1. Zr<sub>2</sub>AlN MAX phase: DFT (r2SCAN) shear modulus G 105 GPa, modulus of elasticity 255 GPa
2. monoclinic BaSrCaWO<sub>6</sub> [#8]: hybrid DFT (HSE06) calculated band gap E<sub>g</sub> 4.6 eV
3. rhombohedral InGeTe<sub>3</sub> [#148], (0001) face: DFT (r2SCAN) ionization energy 5.6 eV
4. orthorhombic SrRh<sub>2</sub>Ga<sub>3</sub> [#63]: DFT (r2SCAN) shear modulus G 45 GPa, modulus of elasticity 118 GPa
5. trigonal Zr<sub>6</sub>O [#162]: DFT-PBEsol volume per atom 20 A^3/atom
6. tetragonal ordered Sr<sub>0.8</sub>Ca<sub>0.2</sub>O [#87]: DFT (r2SCAN) ρ 4.74 g/cm³, decomposition energy ΔE<sub>d</sub> (compound minus competing phases) 20 meV atom⁻¹, crystal binding energy relative to isolated atoms 5.34 eV/atom
7. L21 ScNi<sub>2</sub>Sn, (110) face, no spin: DFT (r2SCAN) E<sub>vac</sub> − E<sub>F</sub> 3.9 eV
8. MgAgSb [I-4c2]: r²SCANh calculated band gap E<sub>g</sub> 0.6 eV [measured: band gap 0.16 eV (estimate from experiment)]
9. ThCr2Si2-type SrCo<sub>2</sub>Si<sub>2</sub> [#139], (001) face, no spin: DFT (r2SCAN) surface energy 1.2 J/m2
10. triclinic Y<sub>2</sub>Te<sub>5</sub>O<sub>13</sub> [#2]: HSE06 with spin-orbit coupling where it matters, averaged at 300 K, over all directions ⟨m<sub>h</sub>*⟩ (HSE06) 3.37 m_e
11. tetragonal RhCu<sub>2</sub>Zn<sub>5</sub> [#123]: r²SCAN+rVV10 ρ 9.02 g/cm³, decomposition energy ΔE<sub>d</sub> (compound minus competing phases) 30 meV atom⁻¹, crystal binding energy relative to isolated atoms 3.03 eV/atom, D(E<sub>F</sub>) 0.34 per eV per atom
12. monoclinic Ag<sub>2</sub>HgSiSe<sub>3</sub>S [#8]: hybrid DFT (HSE06) volume per atom 25 A^3/atom